- tetragonal Ni3P [I-4]: PBEsol, Reuss's bound at 300 K, on the crystal relaxed again in that K0 217 GPa [lab value: bulk modulus 195 GPa (295 K, synchrotron XRD in a diamond anvil cell with neon)]
- cubic BaTiO3 [Pm-3m], single point on the r2SCAN geometry: RPA cohesion energy 6.11 eV atom⁻¹
- cubic HoRh [Pm-3m]: r²SCAN+rVV10 (remark: 4f moments left out) net magnetic moment μ 0.0 μB/atom
- orthorhombic BeSiN2 [Pna21]: DFT-r2SCAN volume 8 Å3/atom [lab value: volume 8.36 Å³/atom (diffraction)]
- rhombohedral Tl3AsSe3 [R3m]: DFT-PBE unit-cell parameter a 10.249 Å, c 7.255 Å [lab value: a = 9.87, c = 7.094 Å (diffraction)]
- alpha-SnS [Pnma]: AM05 calculated minimum direct energy gap 0.79 eV [lab value: smallest direct gap 1.28 eV (orthorhombic puckered-layer (Pmcn), 300 K, polarized reflection/transmission)]
- monoclinic TiS3 [P21/m], geometry: r2SCAN-rVV10: G0W0@PBE calculated minimum direct energy gap 1.05 eV [lab value: band gap 1.07 eV (optical absorption)]
- NiPS3 [C2/m]: revTPSS (remark: it relaxed far from the starting structure) formation energy -0.3 eV atom⁻¹
- Dy3Ga5O12 garnet: DFT-PBEsol high-frequency dielectric constant ε∞ 4.21
- L21 Cu2MnAl: DFT-PBEsol formation energy -0.1 eV atom⁻¹
- ZrSiO4 [I41/amd]: DFT-PBE single-crystal elastic constant C33 440 GPa, single-crystal elastic constant C44 99.5 GPa, single-crystal elastic constant C66 46.8 GPa [lab value: C33 490 GPa (zircon, single crystal, nonmetamict), C44 113.5 GPa (zircon, 293 K, resonant ultrasound spectroscopy), C66 48.2 GPa (zircon)]
- 1T-GeI2: PBE+D3 unit-cell parameter a 4.215 Å, c 6.846 Å [lab value: a = 4.245 Å (CdI2 type)]
- perovskite MgNi3C: B3LYP net magnetic moment μ 0.1 μB/atom
- cubic Ca3Fe2Si3O12 [Ia-3d]: optB88-vdW volume 11 Å3/atom [lab value: volume 10.94 Å³/atom (100 K, diffraction)]
- monoclinic ordered Ba0.6Sr0.4TiO3 [C2/m]: r²SCAN0 (remark: of the electrons alone, at long wavelengths) n 2.24, birefringence Δn 0.00394 [lab value: Ba0.6Sr0.4TiO3 (alloy, Pm-3m): refractive index 2.2 (film, at 790 nm)]
- wolframite-type MnWO4: vdW-DF-cx shear modulus (isotropic average) 59.4 GPa, Young's modulus (isotropic average) 155 GPa, Poisson's ratio (polycrystalline average) 0.305, single-crystal elastic constant C11 188 GPa, single-crystal elastic constant C12 88.4 GPa, single-crystal elastic constant C13 102 GPa